Simulation summary

| Crystal | Space group | System | Theory | Result | experiment |
|---|---|---|---|---|---|
| NaCl | - | under biaxial strain of +2.25% in the (110) plane | DFT (PBEsol) | volume 23 Å³ per atom | unstrained NaCl (Fm-3m): volume = 22.19 Å³/atom (diffraction) |
| La2Sc2In2O | I4/mmm | - | HSEsol | calculated band gap 0.0 eV | - |